Computed values

PET-OMat-S (machine-learned potential) run on alpha-Sr finished: volume per atom = 54.9 A^3/atom [measured: volume = 56.32 Å³/atom (diffraction)]
MACE-MPA-0 (machine-learned potential) run on B2 Fe1 Ni1 [Pmn2_1] finished: volume per atom = 7.9 A^3/atom
PET-MAD-S 1.6 (machine-learned potential) run on HfTiN [Pmn21] finished: volume per atom = 13.8 A^3/atom
SevenNet-0 (machine-learned potential) run on Bi2 Fe1 O6 Ru1 [R3], 1 + 1 superlattice finished: volume per atom = 13.2 A^3/atom
PBE run on CoCu [P4/nmm], 2 + 2 superlattice finished: volume per atom = 11.5 A^3/atom
PBEsol run on C2 Si1 Ta1 [P6_3mc] finished: volume per atom = 12.1 A^3/atom
WC run on rock-salt LiBr [Fm-3m] finished: volume per atom = 19.9 A^3/atom [measured: volume = 20.81 Å³/atom (diffraction)]
PBE run on HfWO4 [P21] finished: volume per atom = 11.1 A^3/atom
PET-OMat-S (machine-learned potential) run on Al2 Bi1 Sb1 Ti4 [Pmm2], 2 + 2 superlattice finished: volume per atom = 18.5 A^3/atom
MACE-MPA-0 (machine-learned potential) run on bcc Fe [Im-3m] finished: volume per atom = 11.9 A^3/atom [measured: volume = 11.77 Å³/atom (300 K, diffraction)]
PBE run on Ge1 Se1 Sn1 Te1 [Cm], 4 + 4 superlattice finished: volume per atom = 28.4 A^3/atom
r2SCAN+rVV10 run on ordered Hf0.5Ti0.5Si [Cmmm] finished: volume per atom = 15.9 A^3/atom
PBE run on Fe1 Mg1 O8 S2 [C2/m], 1 + 1 superlattice finished: volume per atom = 11.7 A^3/atom
MACE-MPA-0 (machine-learned potential) run on S1 Se2 Te1 Zn4 [I-42m] finished: volume per atom = 24.2 A^3/atom
PBE run on wurtzite AlN [P63mc] finished: volume per atom = 10.7 A^3/atom [measured: volume = 10.43 Å³/atom (diffraction)]
PBEsol run on Li1 Mg1 [P-3m1], 2 + 2 superlattice (remark: doubtful) finished: volume per atom = 21.3 A^3/atom
LAK run on Al10 Nb1 W1 [P312], 1 + 1 superlattice finished: volume per atom = 15.6 A^3/atom
EAM (force field) run on Pd3 Pt2 [Immm] finished: volume per atom = 14.7 A^3/atom
PBEsol run on ordered AlSb0.5As0.5 [P-4m2], 1 + 1 superlattice finished: volume per atom = 26.0 A^3/atom
r2SCAN run on Cd1 Cl1 H1 O1 [P6_3mc] finished: volume per atom = 15.2 A^3/atom [measured: volume = 14.87 Å³/atom (diffraction)]
LDA run on WVSe2Te2 [P3m1] finished: volume per atom = 21.3 A^3/atom
PBEsol run on zinc-blende AlP finished: volume per atom = 20.5 A^3/atom
PBEsol run on Ta4Nb2C3N3 [P-62m], 1 + 1 superlattice finished: volume per atom = 10.9 A^3/atom
PET-OMat-S+D3(BJ) (machine-learned potential) run on S1 Se1 W1 [P3m1], 3 + 3 superlattice finished: volume per atom = 18.7 A^3/atom